DFT results

With HSE06 hybrid DFT, we obtain for Na2LaBiTe2S2 [P2/m] (remark: doubtful: it includes the strain energy of another functional's geometry) a mixing enthalpy with respect to P2/m Na₂LaBiTe₄ and P2/m Na₂LaBiS₄ of 27.66 meV atom⁻¹.
With DFT (PBEsol), we obtain for ScZr₂MgN [P4/mmm] ((001) plane strained biaxially by +2.4%) a V/N of 18.5 Å³/atom.
With r2SCAN meta-GGA, we obtain for KTaF6 [Fm-3m] (remark: without LO-TO splitting) a highest-frequency Γ mode without LO–TO splitting of 700 cm⁻¹.
In the lab, unstrained RbCeS2 (R-3m) shows a volume of 29.77 Å³/atom (293 K, diffraction). Calculations on RbCeS₂ [R-3m] (-1.2% [1-100] uniaxial strain) with DFT (PBEsol) yield a V/N of 28.3 Å³/atom.